Within Tersoff (force field), high quartz (silica) (+2% equibiaxial strain in (0001)) is found to have an energy relative to the unstrained cell of 3.715 meV/atom and a mean in-plane stress, positive in tension of 2.095 GPa.
monoclinic MoPtSe4 (molybdenum platinum selenide) (P2/m) was studied in PET-OMat-S (machine-learned potential) (remark: not the ground state; doubtful: it includes the strain energy of another functional's geometry), where its formation energy equals -0.3 eV per atom.
trigonal NbWMo2Se8 (niobium tungsten molybdenum selenide) (P3m1) (-2% equibiaxial strain in (0001)) was studied in PBE+D3(BJ), where its strain normal to the (0001) plane equals 0.841 %.
Within HSE06@PBE, trigonal BaMg2Bi2 intermetallic (P-3m1) (uniaxially strained by +2.4% along [0001]) is found to have a calculated band gap of 1.2 eV.
Within DFT-PBEsol, CsCl-type YZn (+1% equibiaxial strain in (111)) (remark: without LO-TO splitting) is found to have a highest zone-center phonon of 148 cm⁻¹.
orthorhombic Rb2Pd3Se4 (rubidium palladium selenide) (Fddd) (-0.75% equibiaxial strain in (001)) was studied in DFT-PBEsol (remark: doubtful), where its lattice constant c equals 27.14 Å. Experiment gives Rb2Pd3Se4 (Fddd) c = 6.353 Å (Guinier X-ray powder diffraction, on the paper's own axes).
tetragonal SnGeS2 (P4/mmm) was studied in DFT-PBE (remark: doubtful), where its elastic constant C44 equals 24.91 GPa, its Poisson's ratio (Hill average) equals 0.237, its longitudinal speed of sound in a polycrystal equals 4.809 km/s, its transverse speed of sound in a polycrystal equals 2.823 km/s and its elastic Debye temperature equals 328.0 K.
tetragonal TiNbN2 (titanium niobium nitride) (P4/mmm) (uniaxially strained by +1% along [001]) was studied in rev-vdW-DF2, where its volume equals 10 Å³ per atom.